{"formula": "YbMn2Ge2", "sg": "I4/mmm", "xc": "PET-OMat-S (machine-learned potential)", "average volume per atom [Å^3/atom]": 16, "expt.": "volume = 17.89 Å³/atom (diffraction)"}
{"formula": "La6SbBi5", "sg": "C2/m, no. 12", "xc": "GGA-PBEsol", "average volume per atom [Å^3/atom]": 35}